PET-OMat-S+D3(BJ) (machine-learned potential) run on ordered Mg0.5Zn0.5Cl2 (C2/m, no. 12), ultrathin sheet, 1 layer finished: heat of formation = -1.70 eV/atom
PBE run on FeNi2 (I4/mmm, no. 139) finished: total magnetic moment per atom = 1.28 μ_B/atom [experimental value: FeNi2 (alloy, Fm-3m): saturation moment per atom = 1.444 μB (2 K, SQUID)]
PBEsol run on HfSn2Se6 (C2/m), sheet, 1 layer (remark: doubtful: it includes the strain energy of another functional's geometry) finished: heat of formation = -0.65 eV/atom
LDA run on hafnium(IV) telluride (P-3m1, no. 164) finished: heat of formation = -0.82 eV/atom
PBE0@PBE run on ordered In0.5Ga0.5S0.5Se0.5 (R3m, no. 160) finished: calculated band gap = 1.93 eV
optB88-vdW run on YHg (Pm-3m), (110) surface, 10.4 Å film finished: work function = 3.75 eV
PBE run on LiSr2CoN2 (P42/mnm), neutral Li-on-Co antisite, 24-atom cell finished: calculated maximum gap around the Fermi energy = 0.399 eV, calculated electronic gap between occupied and empty levels = 0.399 eV
r2SCAN run on ruthenium oxide (Pa-3, no. 205), neutral interstitial nitrogen (N_i), 24-atom cell, O-rich (remark: doubtful: it includes the strain energy of another functional's geometry) finished: E_f = 5.77 eV
PBE run on Sc3InO6 (R3) finished: G_H = 73.85 GPa, VRH Young's modulus = 193.2 GPa, highest Γ-point phonon frequency of the simulation cell = 613.0 cm⁻¹, enthalpy of mixing ΔH_mix from the R-3c end members In2O3 and Sc2O3 = 11.90 meV/atom, Hill-averaged Poisson ratio = 0.308, longitudinal acoustic velocity (polycrystalline average) = 7.532 km/s
PBE run on calcium magnesium nitride (P-3m1, no. 164) finished: mean high-frequency relative permittivity = 5.841, directionally averaged long-wavelength refractive index = 2.417, signed birefringence (n_ε − n_ω) = 0.109
PBE run on Ni3Te2 (P21/m, no. 11), (001) surface plane, 15.2 Å film finished: work function = 4.58 eV
r2SCAN run on Ag3NbTeS3 (R3m) finished: mean atomic volume = 28.5 Å³ per atom
PET-OMat-S (machine-learned potential) run on CsRbPtCl6 (F-43m) finished: heat of formation = -1.45 eV/atom
HSE06@PBE run on ordered InSe0.5S0.5 (P3m1, no. 156), ultrathin sheet, 4 layers finished: calculated band gap = 1.42 eV
PBEsol run on FeSi-type ruthenium monosilicide finished: calculated band gap = 0.21 eV [experimental value: band gap = 0.31 eV (activated resistivity)]
HSE06@PBE run on HfZrS4 (P2/m), sheet, 1 layer finished: calculated E_g^dir = 2.095 eV